Computed values

With WC, we obtain for the (001) face of monoclinic Mo6WNb2 (space group C2/m) (t_film = 9.8 Å) a N(E) within ~0.2 eV of E_F of 0.832 states/eV per atom. Calculations on the (010) surface of Cd3Hg2Se2Te3 (space group Cm) (9.0 Å film) with SCAN+rVV10 yield a VBM depth below vacuum of 5.47 eV. With PET-MAD-S 1.6 (machine-learned potential), we obtain for tetragonal Ag2AuSiSe4 (space group I-42m) (remark: without LO-TO splitting) an ω_max(Γ) of 377 cm^-1. With r2SCAN, we obtain for orthorhombic Rh5Cr3 (space group Amm2) (remark: doubtful) a net magnetic moment μ of 0.87 Bohr magnetons per atom. With PET-MAD-S 1.6 (machine-learned potential), we obtain for monoclinic Zn4Cd2S3Se3 (space group Cm) a G_H of 24.69 GPa, a VRH Young's modulus of 65.42 GPa, a highest Γ-point phonon frequency of the simulation cell of 310.1 cm^-1, a Poisson's ratio (Voigt–Reuss–Hill average) of 0.325, a polycrystalline longitudinal sound velocity of 4.390 km/s and an aggregate shear-wave velocity V_S of 2.235 km/s. With rev-vdW-DF2, we obtain for the (11-20) face of trigonal BiCuAuIn (space group P3m1) (t_film = 8.7 Å) a work function of 4.56 eV. Calculations on a (110) film of La5CS4 (about 13 Å thick ({210} on the underlying cubic axes), with Ce for the outermost La) with PBEsol yield a work function of 2.63 eV. Calculations on hexagonal SnCu2Sr (space group P63/mmc) with LDA yield a calculated E_g of 0.00 eV. Calculations on the (010) face of orthorhombic Pd3Ti2 (space group Cmcm) (t_film = 7.0 Å) with r2SCAN yield a N(E) within ~0.4 eV of E_F of 0.928 states/eV per atom. Calculations on Nb8Co (space group I4/mmm) with HISS yield a N(E) within ~0.2 eV of E_F of 0.668 states/eV per atom. With r2SCAN, we obtain for orthorhombic Al6Mn (space group Cmcm) a cell parameter a of 7.479 Å, a unit-cell parameter b of 6.405 Å and a length of lattice vector c of 8.734 Å. Measurements on Al6Mn (Cmcm) find a = 7.552, b = 6.498, c = 8.87 Å (on the paper's own axes). Calculations on TaVW4Mo2 (space group P-4m2) with r2SCAN yield a cell parameter a of 4.466 Å, a length of lattice vector c of 6.326 Å, a crystallographic density D_x of 15.25 g/cm³, an average distance from each atom to its closest neighbor of 2.727 Å and an avg. distance from W to its 8 NNs of 2.737 Å. Calculations on the (001) face of monoclinic magnesium metavanadate (MgV2O6) (space group C2/c) (t_film = 8.1 Å) with PBEsol yield a surface energy σ of 0.82 J/m2. Calculations on a neutral interstitial hydrogen atom (H_i) in tetragonal GaB4P4Sb (space group I-4) (30-atom cell, μ_i = μ_i(pure element)) with r2SCAN yield an E_form of 2.00 eV. With vdW-DF-cx, we obtain for selenium-site phosphorus (P_Se) (5-fold site) in monoclinic Y2CaSe4 (space group P2/m) (substitution level 1/16) (remark: doubtful: it includes the strain energy of another functional's geometry) an energy of substitution of 2.64 eV. With HSE06+D3, we obtain for HfS3 (space group P21/m) a calculated largest spacing between adjacent energy levels near the Fermi level of 1.924 eV and a calculated HOMO-LUMO gap of 1.924 eV. In experiments on it, the optical gap is 2.8 eV (ZrSe3 type, optical absorption).